Calculated properties

## tetragonal Ba2IrZnN in P4/mmm, ε_[110] = +1%, uniaxial
DFT-HSE06 results
cell volume per atom: 25.4 A^3/atom

## Al2InP3 in P3m1
DFT-HSE06 results
theoretical band gap: 1.96 eV

## orthorhombic CaMn2O5 in Pmmn
DFT-PBEsol results
lowest zone-center optical phonon frequency (negative if imaginary): 83.05 cm-1

## tetragonal BaMgBiH in P4/nmm
DFT-PBEsol results
remark: without LO-TO splitting
highest Γ-point phonon frequency: 740 cm-1

## tetragonal NbMo5 in P4/mmm
DFT-r2SCAN results
density of states N(E) averaged over approximately EF ± 0.2 eV: 0.542 states/eV per atom
polarization-averaged intraband plasma energy: 7.619 eV
in-plane Drude plasma frequency: 7.708 eV
ωp ∥ c: 7.436 eV
direction-averaged ρλ: 7.429 10⁻¹⁶ Ω m²
in-plane ρ0 × λ (⊥ c): 7.401 10⁻¹⁶ Ω m²

## tetragonal CsNbO3 (cesium metaniobate) in P4mm
MACE-MPA-0 (machine-learned potential) results
elastic constant C44: 21.60 GPa
Poisson's ratio from the Hill-averaged bulk and shear moduli: 0.346
aggregate compressional wave velocity VP: 4.203 km s⁻¹
transverse sound velocity vt of the polycrystalline aggregate: 2.041 km s⁻¹
θD^el: 254.7 K

## hexagonal Nb4CuGaC2 in P-6m2
SevenNet-0 (machine-learned potential) results
incompressibility: 149 GPa

## tetragonal ZrRuN in P4/nmm
r2SCAN-L results
cell volume per atom: 13.0 A^3/atom

## orthorhombic Hf3SnO8 in Immm
DFT-r2SCAN results
remark: doubtful: two programs disagree under PBEsol
static relative permittivity: 21.6
experiment: Hf3SnO8 (alloy, Pbcn): static permittivity = 13 (dielectric measurement)

## monoclinic Sn3Si2Ge in Cm
r2SCAN+D3(BJ) results
cell volume per atom: 27.2 A^3/atom

## MAX-phase Zr2InN, -1.5% (0001) biaxial strain
DFT-r2SCAN results
lattice parameter a: 3.242 Å
c: 15.08 Å
theoretical density: 7.530 g/cm³
mean NN distance: 2.477 Å
minimum first-shell coordination distance d_min of N: 2.262 Å
d_max from N to its first coordination shell: 2.262 Å
experiment: unstrained Zr2InN (MAX phase, P63/mmc): a = 3.27, c = 14.83 Å; unstrained Zr2InN (P63/mmc): density = 7.53 g/cm³ (theoretical density from lattice parameters)

## monoclinic ordered Zr0.5Ti0.5S3 in Pm
GFN1-xTB (tight binding) results
remark: doubtful: it relaxed to a cell whose proportions differ from the given one's by over 8%
cell volume per atom: 17.5 A^3/atom

## tetragonal ZrVNi2Ge4 in P4mm
MACE-MPA-0 (machine-learned potential) results
formation energy per atom: -0.36 eV atom⁻¹

## rhombohedral ordered Ga1.5Al0.5PBi in R3m
DFT-HSE06 results
formation energy per atom: -0.16 eV atom⁻¹

## tetragonal Li2AlBS4 in I-4
RPA@r2SCAN results
formation energy per atom: -1.30 eV atom⁻¹

## In2AlSb3 in Cmc21
r2SCAN+rVV10+SOC results
theoretical band gap: 0.46 eV